SeTe3VW (P3m1, trigonal), +1.2% biaxial strain in the (0001) plane; r2SCAN; largest single-site spin moment (m_max) 1.183 μ_B
rutile F2Ni, +2.4% biaxial strain in the (001) plane; PBEsol; largest single-site spin moment (m_max) 1.615 μ_B; strain-induced change in total energy 5.640 meV per atom; average in-plane stress (σxx + σyy)/2 (tensile > 0) 3.828 GPa [experiment: unstrained F2Ni (rutile with small orthorhombic distortion below TN, P42/mnm): ordered moment = 1.96 μB (single crystal, for Ni, 10 K, high-energy nonresonant magnetic x-ray diffraction)]
GeO6Si2 (C222, orthorhombic), -0.5% biaxial strain in the (001) plane; PBEsol; calculated lowest direct bandgap 4.643 eV
beta-tin Si; LAK; wavenumber of the lowest-lying optical phonon at the Brillouin zone centre (negative if imaginary) 123.8 cm⁻¹